DFT results

r2SCAN+rVV10 run on monoclinic RhSb3Zn3 (space group C2/m) finished: ΔHf = -0.18 eV per atom
r2SCAN run on orthorhombic Co2La3Pd18Si6 (space group Immm) finished: ΔHf = -0.72 eV per atom
r2SCAN+U run on rhombohedral Co3Cu2O4 (space group R-3m) finished: ΔHf = -0.86 eV per atom
r2SCAN run on orthorhombic Mg2O4Pb (space group Pnma) finished: ΔHf = -2.00 eV per atom
r2SCAN+U run on monoclinic CoLa2O6Sr (space group P2_1) finished: ΔHf = -2.85 eV per atom
r2SCAN+rVV10 run on Mg5P2Te2 (space group R-3m) finished: ΔHf = -0.77 eV per atom
r2SCAN+rVV10 run on monoclinic ErO5SbZr (space group P2/c) finished: ΔHf = -3.16 eV per atom
r2SCAN+rVV10 run on rhombohedral Ag2AlIO6 (space group R3) finished: ΔHf = -1.06 eV per atom
r2SCAN+rVV10 run on hexagonal Rh2SeSi2 (space group P6_3/mmc) finished: ΔHf = -0.59 eV per atom
r2SCAN+rVV10 run on tetragonal H5IrO4Th3 (space group P4/mbm) finished: ΔHf = -2.21 eV per atom
r2SCAN run on orthorhombic NiPtY (space group Imma) finished: ΔHf = -0.86 eV per atom
r2SCAN run on tetragonal MnMo2W2 (space group P4/nmm) finished: ΔHf = 0.00 eV per atom
r2SCAN+rVV10 run on triclinic Se5V3 (space group P-1) finished: ΔHf = -0.96 eV per atom
r2SCAN+rVV10 run on trigonal NbP5Ti3 (space group P3m1) finished: ΔHf = -1.11 eV per atom
r2SCAN run on orthorhombic Pb2Ta2O7 (lead pyrotantalate) (space group Cmc2_1) finished: ΔHf = -2.50 eV per atom
r2SCAN run on orthorhombic MgO4Pt3 (space group Cmmm) finished: ΔHf = -1.01 eV per atom
r2SCAN run on orthorhombic C2Nb3 (space group Fddd) finished: ΔHf = -0.63 eV per atom
r2SCAN run on orthorhombic BaN4Ti2Zn (space group Ama2) finished: ΔHf = -1.28 eV per atom
r2SCAN run on full-Heusler AlCo2Mn finished: ΔHf = -0.36 eV per atom [measured: AlCo2Mn (alloy, Pm-3m): formation enthalpy = -110.4 kJ/mol (298 K, high-temperature direct synthesis calorimetry)]
r2SCAN+rVV10 run on trigonal PoTe3Tl2 (space group P-3m1) finished: ΔHf = -0.19 eV per atom
r2SCAN run on hexagonal BErFe4 (space group P6/mmm) finished: ΔHf = -0.20 eV per atom
r2SCAN run on rhombohedral Zr2C (dizirconium carbide) (space group R-3m) finished: ΔHf = -0.72 eV per atom
r2SCAN run on Cd2Zn3O5 (space group Pmn21) finished: ΔHf = -1.46 eV per atom
r2SCAN run on NdRuSi2 (space group P21/m) finished: ΔHf = -0.90 eV per atom
r2SCAN run on monoclinic PtTe4Ti (space group P2/m) finished: ΔHf = -0.54 eV per atom
r2SCAN run on orthorhombic AlF7Pb (space group Imma) finished: ΔHf = -2.82 eV per atom
r2SCAN+rVV10 run on ErH2(BH4) (space group Pban) finished: ΔHf = -0.43 eV per atom
r2SCAN+U run on monoclinic Bi2O7V2 (space group Cc) finished: ΔHf = -1.97 eV per atom
r2SCAN+rVV10 run on CsBi5Fe6O17 (space group C2) finished: ΔHf = -1.44 eV per atom
HSE06 run on monoclinic Ba2S5Y2 (space group P2_1/m) finished: ΔHf = -2.34 eV per atom
r2SCAN run on triclinic CoN4VY2 (space group P-1) finished: ΔHf = -1.27 eV per atom
r2SCAN+U run on orthorhombic Co3O5Zr (space group Pca2_1) finished: ΔHf = -2.08 eV per atom